Calculated properties

Ca$_2$Ir$_3$PtSi$_4$ (P$\bar{4}$m2) | r²SCAN | main component V$_{zz}$ of the EFG tensor at Ca: 1.68 ×10²¹ V/m² | Ca-site field-gradient asymmetry parameter: 0.13 | absolute value of the nuclear quadrupole coupling constant of calcium: 1.66 MHz | Ca NQR frequency ν$_{NQR}$ (highest line): 0.355 MHz
Zr$_2$CoPTe (P6$_3$/mmc) | r²SCAN | absorption cross section per particle volume (C$_{abs}$/V) for a small sphere immersed in water, 400 to 700 nm: 9.3 μm²/μm³ | absorption cross section per particle volume (C$_{abs}$/V) for a small sphere immersed in water, 700 to 1350 nm: 2.9 μm²/μm³
C$_{16}$H$_{28}$N$_6$O$_{16}$U$_2$ (P$\bar{1}$) | r²SCAN+rVV10 shifted to the HSE06 gap | refractive index in the long-wavelength limit: 1.71 | electronic dielectric constant: 2.92 | optical constant n at 589 nm: 1.74 | birefringence in the long-wavelength limit: 0.083 | Δn at 589 nm: 0.106 | Abbe number V$_d$: 26
InTeBr (P2$_1$/c) | r²SCAN+rVV10 | n(In 5s) per atom summed over filled states: 1.1 | occupied In 5s band center relative to the valence band maximum: -5.34 eV | n(In 5p) per atom summed over filled states: 1.6 | n(Te 5s) per atom summed over filled states: 1.7 | occupied Te 5s band center relative to the valence band maximum: -10.28 eV | n(Te 5p) per atom summed over filled states: 4.2
BiMnWO$_6$ (Cc) | r²SCAN+U | absolute value of the nuclear quadrupole coupling constant of manganese: 27.3 MHz | Mn NQR frequency ν$_{NQR}$ (highest line): 7.65 MHz | main component V$_{zz}$ of the EFG tensor at W: 12.9 ×10²¹ V/m² | W-site field-gradient asymmetry parameter: 0.89
Cr$_3$SBr$_4$Cl$_3$ (P3m1) | r²SCAN+U+rVV10 | closest Cr–S contact distance: 2.36 Å | closest Cr–Cl contact distance: 2.39 Å | closest Cr–Br contact distance: 2.50 Å
CuGa2(SeO3)4 (P21/c) | r²SCAN+rVV10 | effective electron mass in the b direction: 25 m_0
Ni$_2$RuCu (P4/mmm) | r²SCAN | absorptive part of the interband relative permittivity at 3 eV: 16 | absorptive part of the interband relative permittivity at 5 eV: 5.2
tetragonal LaVO4 (I41/amd) | HSE06 | computed smallest direct band-gap energy E$_g$,dir: 4.61 eV | bandgap calculated with spin–orbit coupling (SOC): 4.58 eV; vs expt.: LaVO4 (monoclinic monazite, P21/c): band gap = 3.5 eV (powder)
Al$_2$TeO$_6$ (Pnnm) | r²SCAN | mean atomic volume: 10.1 Å³/atom
LuFe2Si2 (I4/mmm) | r²SCAN | bulk modulus B$_0$: 133 GPa
Zr2BS (R-3m) | r²SCAN | (ρλ)_max (worst transport axis): 39.9 ×10⁻¹⁶ Ω m²
ScHf$_2$Rh$_2$ (Cmcm) | r²SCAN | CIELAB lightness L*: 75 | CIE a*: 2 | colour coordinate b*: 7 | metric chroma C*$_{ab}$: 8
Ag8Zn (I4/mmm) | r²SCAN | mean Ag Bader volume: 17.3 Å^3 | mean Zn Bader volume: 13.9 Å^3
AcSI (R$\bar{3}$m) | r²SCAN+rVV10 | CBM effective mass: 1.30 m_0
CsLaSnBr6 (No. 149) | r²SCAN+rVV10 | conduction-band density-of-states effective mass: 12 m_0 | N$_C$ (300 K): 1e+21 cm^-3 | E$_{CB2}$ − E$_{CB1}$: 0.04 eV | valence-band hole effective mass: 5.1 m_0 | m*$_{DOS}$,h: 5.8 m_0 | N$_v$ at 300 K: 3.5e+20 cm^-3